DFT results

DFT-PBEsol predicts that Zr8W [I4/mmm] (-1% biaxial strain in the (001) plane) has a mean atomic volume of 21.0 Å³ per atom.

DFT-r2SCAN gives BaTiIrGa [F4̄3m, no. 216] a mean atomic volume of 19.5 Å³ per atom.

DFT-r2SCAN predicts that Na₂Se [Pn3̄m, no. 224] has a mean atomic volume of 40.7 Å³ per atom. Measurements on Na2Se (Fm-3m) find a volume of 26.31 Å³/atom (diffraction).

DFT-r2SCAN predicts that TcPt₃O₆ [Cmmm, no. 65] has a mean atomic volume of 11.3 Å³ per atom.

MACE-MPA-0 (machine-learned potential) predicts that V₂CoNiSi₂ [P4̄m2, no. 115] (+1% biaxial strain in the (001) plane) has a mean atomic volume of 13.8 Å³ per atom.

SevenNet-l3i5 (machine-learned potential) predicts that Co₂Pd₂Ni₃ [Cm, no. 8] has a mean atomic volume of 12.3 Å³ per atom.

SevenNet-0 (machine-learned potential) gives ordered Mg₀.₅Zn₀.₅O [P3m1, no. 156] a mean atomic volume of 12.3 Å³ per atom.

GFN1-xTB (tight binding) predicts that PbSi₇C₂ [Cm, no. 8] has a mean atomic volume of 18.5 Å³ per atom.

PET-OMAD-S (machine-learned potential) gives Co₂AlSn₂ [P3̄m1, no. 164] (-1% biaxial strain in the (10-10) plane) a mean atomic volume of 15.5 Å³ per atom.

DFT-PBEsol predicts that ordered Ga₀.₈Al₀.₂Sb [Cm, no. 8] (+1.6% biaxial strain in the (11-20) plane) has a mean atomic volume of 29.4 Å³ per atom.

DFT-r2SCAN predicts that NaTiS₂ [P3̄m1, no. 164] (at 10 GPa) has a mean atomic volume of 16.1 Å³ per atom. In experiments on NaTiS2 (R-3m) at ambient pressure, the volume is 17.87 Å³/atom (diffraction).

r2SCAN+D3(BJ) predicts that monoclinic ferrocene (C₁₀H₁₀Fe) has a mean atomic volume of 8.8 Å³ per atom.

DFT-PBEsol predicts that Ni₂Cu₂Sn₃ [Amm2, no. 38] has a mean atomic volume of 16.5 Å³ per atom.

DFT-r2SCAN predicts that YInOSe2 [P4/nmm] has a mean atomic volume of 21.2 Å³ per atom.

DFT-PBEsol gives LaRhGa4Si2 [P4/mmm] a mean atomic volume of 17.9 Å³ per atom.

DFT-PBEsol gives Mg₄Pd₃In [P4/mmm, no. 123] a mean atomic volume of 16.9 Å³ per atom.